Computed values

monoclinic SrSnS$_2$ (P2$_1$/m, #11) was studied in r2SCAN+rVV10, where its cell volume per atom equals 26 Å³ per atom.
Within r²SCAN, hexagonal NaZr$_4$Se$_5$ (P6$_3$/mmc, #194) is found to have a cell volume per atom of 21 Å³ per atom.
tetragonal Zn$_2$GeO$_4$ (I$\bar{4}$2d, #122) was studied in GGA-PBEsol, where its cell volume per atom equals 12 Å³ per atom. Measurements on Zn2GeO4 (R-3) find a volume of 13.41 Å³/atom (diffraction).
tetragonal ZrGeSb (P4/nmm, #129) was studied in r2SCAN+rVV10, where its cell volume per atom equals 21 Å³ per atom.
Within r²SCAN, Pd3Bi2P (Cmc21) is found to have a cell volume per atom of 20 Å³ per atom.
Within r²SCAN, tetragonal URuSb$_2$ (P4/nmm, #129) is found to have a cell volume per atom of 23 Å³ per atom.
Within GGA-PBE, Cs2Pa6As9 (P-31m) is found to have a cell volume per atom of 32 Å³ per atom.
rhombohedral ZnBeS$_2$ (R3m, #160) was studied in r2SCAN+rVV10, where its cell volume per atom equals 17 Å³ per atom.